Simulation summary

Within r2SCAN, Tm2Zr5Nb (space group Amm2) is found to have a direction-averaged CLTE at room temperature (full QHA with r2SCAN) of 7.7 ppm/°C and a degree of cancellation of the positive thermal expansivity contribution by negative-γ phonon modes at room temperature (r2SCAN meta-GGA) of 0.00 %. Within r²SCAN+rVV10, the (100) surface of MgZnSb4 (space group P21/c) is found to have a surface energy of 0.37 J/m2. As measured, MnO (P63mc) has a volume of 13.26 Å³/atom (diffraction). Within r2SCAN, wurtzite MnO is found to have an atomic volume of 12.8 Å3/atom. Within PBEsol, the (11-22) surface of RhTi5Sb3 (space group P63/mcm) is found to have a surface energy of 1.38 J/m2. Sn2PbPoTe2 (space group P3m1) was studied in r²SCAN+rVV10, where its density ρ equals 7.53 g/cm3, its decomposition energy ΔEd (compound minus competing phases) equals 7 meV per atom and its energy of cohesion equals 3.21 eV/atom. Within r²SCAN+rVV10, the (12-32) surface of PbGeTe2 (space group R3m) is found to have a surface energy of 0.41 J/m2. BeZn4O5 (space group I-4) was studied in r2SCAN, where its ΔEf equals -1.87 eV/atom. V3Cd2AgBa2O12 (space group I41/acd) was studied in r2SCAN, where its density ρ equals 5.35 g/cm3, its decomposition energy ΔEd (compound minus competing phases) equals 32 meV per atom and its energy of cohesion equals 5.25 eV/atom.